Computed values

Compound	Symmetry	Case	Theory	Remark	Result	lab value
monoclinic TiSnTe4	P2/m	neutral Ti vacancy, 24 atoms per supercell	PBE+D3(BJ)	-	mean outward shift of the defect site's first shell of neighbours 0.039 Å; largest shift of a host atom 0.558 Å	-
rhombohedral Al4P2AsSb	R3m	-	PBE	-	formation energy -0.42 eV per atom	-
ruthenium (Ru)	-	neutral interstitial C atom, 36-atom simulation cell, with respect to the elemental phases	rev-vdW-DF2	doubtful: it includes the strain energy of another functional's geometry	formation energy 2.47 eV	-
9R Li	R-3m	neutral Li vacancy (site 1 of 2), 48-atom cell, from the pure elements	MACE-MPA-0 (machine-learned potential)	-	formation energy 0.59 eV	-
trigonal TaSiC2	P3m1	In-for-Si substitution (site 2 of 3), site fraction 1/12	r2SCAN	-	density of states within about 0.4 eV of the Fermi level 0.202 states/eV per atom	-
TaS2	R-3m	-	rev-vdW-DF2	-	volume 19.4 Å³ per atom	TaS2 (Fmm2): volume 35.06 Å³/atom (diffraction)
monoclinic In5AlP2As4	Pm	Si-for-As substitution (site 2 of 4), site fraction 1/8	LAK	doubtful: it includes the strain energy of another functional's geometry	substitution energy 1.93 eV	-
GaAlNP	P3m1	(11-20) surface, 8.6 Å film	MS2	-	calculated smallest direct gap 1.434 eV	-
L12 MgAg3	Pm-3m	(111) surface, 4.7 Å film	EAM (force field)	-	surface energy 0.74 J/m²	-
Si2CGe	Cm	(010) surface, 3.4 Å film	PBE	-	mean distance to the nearest neighbour 1.948 Å; distance between the film's outermost nuclei 3.389 Å; shortest distance between two atoms 1.798 Å	-
tetragonal Sr2TiNbO6	P4/mmm	-	LDA	-	density of states within about 0.4 eV of the Fermi level 0.195 states/eV per atom	-
alpha-quartz SiO2	P3121	(0001) surface, 9.1 Å film	PBE+D3(BJ)	-	calculated band gap 3.68 eV	SiO2 (P3221): optical gap 8.5 eV (the onset of absorption, not the exciton's peak, at 80 K, by optical absorption, on a single crystal)
monoclinic Bi2Sb2S3Te3	Cm	isolated sheet, 2 ML	HSE06@PBE	-	calculated smallest direct gap 0.763 eV	-
gold (Au)	-	(111) face, thickness t = 14.4 Å	WC	doubtful: it includes the strain energy of another functional's geometry	surface energy 1.05 J/m²	Au (fcc, Fm-3m): mean surface energy 1.4 J/m²
trigonal Al2NP	P3m1	neutral Al self-interstitial, 36 atoms per supercell	HSE06	doubtful	net spin moment of the cell 0.250 μB; largest spin moment on one atom 0.010 μB	-
pyrophanite (manganese titanate)	-	-	PBEsol	not the ground state	largest spin moment on one atom 4.297 μB	ordered moment 4.55 μB (trigonal, for Mn, 4.2 K)
tetragonal MnNi4(110) surface	I4/mmm	thickness t = 5.1 Å	vdW-DF	doubtful	density of states within about 0.2 eV of the Fermi level 2.270 states/eV per atom	-
KCaCO3F	P-6m2	neutral Ca interstitial, 28-atom cell	HSEsol	-	calculated widest gap near the Fermi level 2.997 eV; calculated gap between filled and empty levels 2.563 eV	-
rhombohedral MgSi2	R-3m	neutral Mg vacancy, 48-atom simulation cell, Mg-rich chemical potentials	PBEsol	doubtful	formation energy 1.18 eV	-
tetragonal LaRu2Al2B	P4/mmm	C-for-B substitution, 25% C substitution	PBE	-	density of states within about 0.4 eV of the Fermi level 0.402 states/eV per atom	-
WReMoS6	-	isolated sheet	LDA	doubtful: differences from other cells or methods may come from unequal k-meshes, smearings or other settings	work function 4.26 eV	-
monoclinic ordered W0.5Mo0.5S2	Cm	isolated sheet, 1-layer slab	vdW-DF-cx	-	ionization energy 5.99 eV	-
monoclinic In4Ga2Al2Sb5As3	Pm	-	PBE	doubtful: it includes the strain energy of another functional's geometry	formation energy -0.15 eV per atom	-
hexagonal Fe3Rh3SiGe2	P-6	-	rev-vdW-DF2	-	magnetic moment 0.91 μB per atom	-
monoclinic cobalt(II) chloride (CoCl2)	C2/m	Cu-for-Co substitution, site fraction 1/12	rVV10	-	net spin moment of the cell 4 μB; largest spin moment on one atom 2.492 μB	-
Al2AsSb	R3m	neutral Sb vacancy, 28-atom cell	LDA	-	calculated widest gap near the Fermi level 0.735 eV; calculated gap between filled and empty levels 0.000 eV	-
orthorhombic ordered Sc0.5In0.5N	Pmmn	-	PET-OMat-S+D3(BJ) (machine-learned potential)	-	formation energy -0.97 eV per atom	-
rhombohedral BaHfO2(11-20) surface	R3m	thickness t = 7.4 Å	PBE	-	ionization energy 2.26 eV	-
monoclinic tellurium (Te)	C2	-	MACE-MPA-0 (machine-learned potential)	doubtful: it relaxed to a cell whose proportions differ from the given one's by over 8%	volume 32.6 Å³ per atom	Te (P3221): volume 33.77 Å³/atom (diffraction)
hexagonal yttria(11-20) surface	P-3m1	thickness t = 11.0 Å	LDA	doubtful: it includes the strain energy of another functional's geometry	surface energy 1.78 J/m²	Y2O3 (cubic, Ia-3): mean surface energy 1.66 J/m² (surface enthalpy)
orthorhombic Ta2MoWSe8	Imm2	Sb-for-Se substitution (site 2 of 4), 12.5% Sb substitution	PBE+D3(BJ)	-	lattice constant a 3.292 Å; lattice constant b 26.44 Å; lattice constant c 5.723 Å; mean distance from the doped site to its 3 nearest neighbours 2.936 Å; change in volume per atom 0.852 %	-
rhombohedral Sc2Se2Te	R3m	isolated sheet, 3 ML	r²SCAN+rVV10	doubtful	electron affinity 5.28 eV	-